{"compound": "niobium manganese aluminum germanide NbMn₆Al₂Ge₄", "space_group": "P6/mmm, No. 191", "method": "r2SCAN meta-GGA", "net magnetization [μ_B/atom]": 0.97}
{"compound": "Ca₂F₄Sb", "space_group": "P3̄m1, No. 164", "system": "compare: mixture", "method": "PBE against the same mixture", "PBE decomposition energy Ed (compound minus competing-phase mixture) [meV per atom]": 38}
{"compound": "sodium bismuth oxide NaBiO₂", "space_group": "C2/c, No. 15", "method": "the RPA on the volume (on PBEsol's orbitals)", "V0 (RPA) [Å^3/atom]": 15.41, "experiment": "volume = 15.60 Å³/atom (diffraction)"}
{"compound": "Li3NiCu5Ge3", "space_group": "P-6m2", "method": "r2SCAN meta-GGA", "formation energy from the elements [eV per atom]": -0.16}
{"compound": "lithium manganese oxide LiMnO₂", "space_group": "C2/c, No. 15", "method": "r2SCAN meta-GGA", "maximum on-site magnetic moment [μB]": 3.21, "μ0M [T]": 0.00, "FM stabilisation energy against the most favourable competing order [meV per magnetic atom]": -50, "experiment": "LiMnO2 (Pmmn): ordered moment = 3.69 μB (for Mn, at 11 K, by neutron diffraction, on a powder)"}
{"compound": "thallium tantalum selenide Tl₃TaSe₄", "space_group": "I4̄3m, No. 217", "method": "r2SCAN meta-GGA", "calculated band gap Eg [eV]": 2.58}
{"compound": "barium strontium chloride Ba₂SrCl₆", "space_group": "P6̄2m, No. 189", "method": "r2SCAN meta-GGA", "r2SCAN electronic dielectric constant": 3.14}
{"compound": "cesium barium bromide Cs₂BaBr₄", "space_group": "I4̄2d, No. 122", "method": "r2SCAN meta-GGA", "volume [Å^3/atom]": 39.8}
{"compound": "BO₂Tl", "space_group": "R32, No. 155", "method": "HSE06 hybrid DFT", "calculated band gap Eg [eV]": 1.62}
{"compound": "yttrium iron silicide Y₂Fe₁₁Si₆", "space_group": "R3̄m, No. 166", "method": "r2SCAN meta-GGA", "volume [Å^3/atom]": 13.2}
{"compound": "rubidium oxide Rb₂O", "space_group": "Pnma, No. 62", "method": "r2SCAN+rVV10", "net magnetization [μ_B/atom]": 0.00}
{"compound": "LiThGeF7", "space_group": "P1", "method": "HSE06 hybrid DFT", "calculated minimum vertical gap between the valence and conduction bands [eV]": 6.28}